{"compound": "GeAs", "space_group": "No. 12", "method": "r²SCAN", "average volume per atom [Å³/atom]": 26}
{"compound": "TaHfCO", "space_group": "No. 11", "system": "non-spin-polarized", "method": "r²SCAN", "average volume per atom [Å³/atom]": 12}
{"compound": "Sr2Rh", "space_group": "P-3m1", "method": "r²SCAN", "average volume per atom [Å³/atom]": 38}
{"compound": "FeLi₃HP₂O₈", "space_group": "No. 2", "method": "r²SCAN+U", "average volume per atom [Å³/atom]": 9}
{"compound": "V₇SnSr₁₆O₃₂", "space_group": "No. 2", "method": "r²SCAN+U", "average volume per atom [Å³/atom]": 13}
{"compound": "Ga₂Cs₂Sb₂O₇", "space_group": "No. 164", "method": "r²SCAN", "average volume per atom [Å³/atom]": 21}
{"compound": "ScLiSeS", "space_group": "No. 156", "method": "r²SCAN+rVV10", "average volume per atom [Å³/atom]": 21}
{"compound": "Zn₃Rh₄La₂", "space_group": "No. 64", "method": "r²SCAN", "average volume per atom [Å³/atom]": 18}
{"compound": "Sc₂Sr₂O₅", "space_group": "No. 12", "method": "r²SCAN", "average volume per atom [Å³/atom]": 15}
{"compound": "SnGaNi", "space_group": "No. 139", "method": "r²SCAN", "average volume per atom [Å³/atom]": 17}
{"compound": "CuSe₆Br₂", "space_group": "No. 2", "method": "r²SCAN", "average volume per atom [Å³/atom]": 28}
{"compound": "Nb₂Cd₂O₇", "space_group": "No. 227", "method": "r²SCAN+rVV10", "average volume per atom [Å³/atom]": 13, "experimental value": "volume = 12.67 Å³/atom (diffraction)"}
{"compound": "BiIn₈As₇", "space_group": "No. 216", "method": "GGA-PBEsol", "average volume per atom [Å³/atom]": 29}
{"compound": "Al₇InLa₇AsO₂₄", "space_group": "No. 1", "method": "r²SCANh", "average volume per atom [Å³/atom]": 11}
{"compound": "SnTe3", "space_group": "P21/m", "method": "optB86b-vdW", "average volume per atom [Å³/atom]": 33}
{"compound": "CuRh₂Mg₃", "space_group": "No. 65", "method": "r²SCAN+rVV10", "average volume per atom [Å³/atom]": 15}
{"compound": "OsSc₃C₄", "space_group": "No. 71", "method": "r²SCAN+rVV10", "average volume per atom [Å³/atom]": 11, "experimental value": "volume = 11.51 Å³/atom (293 K, diffraction)"}
{"compound": "WNb₃Se₈", "space_group": "No. 8", "method": "r²SCAN+D4", "average volume per atom [Å³/atom]": 22}
{"compound": "MoTi₅N₆", "space_group": "No. 151", "method": "r²SCAN", "average volume per atom [Å³/atom]": 10}
{"compound": "Pt₃Y₄Si", "space_group": "No. 25", "method": "r²SCAN", "average volume per atom [Å³/atom]": 22}
{"compound": "PbTi₃C₂", "space_group": "No. 194", "method": "r²SCAN", "average volume per atom [Å³/atom]": 14}
{"compound": "In₃ZnPd₄", "space_group": "No. 123", "method": "r²SCAN", "average volume per atom [Å³/atom]": 17}
{"compound": "Rh₂Ca₁₃", "space_group": "No. 2", "method": "r²SCAN+rVV10", "average volume per atom [Å³/atom]": 37}
{"compound": "rocksalt GaN", "method": "r²SCAN", "average volume per atom [Å³/atom]": 9, "experimental value": "GaN (P63mc): volume = 11.52 Å³/atom (diffraction)"}
{"compound": "Mo₂ZrO₈", "space_group": "No. 164", "method": "optB86b-vdW", "average volume per atom [Å³/atom]": 16, "experimental value": "Mo2ZrO8 (C2/c): volume = 13.00 Å³/atom (diffraction)"}
{"compound": "Cd2OTe", "space_group": "I-42d", "method": "HSE", "average volume per atom [Å³/atom]": 24}
{"compound": "AgTh4Se3", "space_group": "I4/mmm", "method": "r²SCAN+rVV10", "average volume per atom [Å³/atom]": 27}
{"compound": "ZnRhNd", "space_group": "No. 62", "method": "r²SCAN", "average volume per atom [Å³/atom]": 20}
{"compound": "ZnSmCsTe₃", "space_group": "No. 63", "method": "r²SCAN", "average volume per atom [Å³/atom]": 38, "experimental value": "volume = 36.31 Å³/atom (153 K, diffraction)"}
{"compound": "Hf₆C₅", "space_group": "No. 12", "system": "non-spin-polarized", "method": "r²SCAN", "average volume per atom [Å³/atom]": 14}
{"compound": "Nb₁₅BaN₂₀", "space_group": "No. 8", "method": "r²SCAN", "average volume per atom [Å³/atom]": 12}
{"compound": "CaPd7", "space_group": "Fm-3m", "method": "r²SCAN", "average volume per atom [Å³/atom]": 16}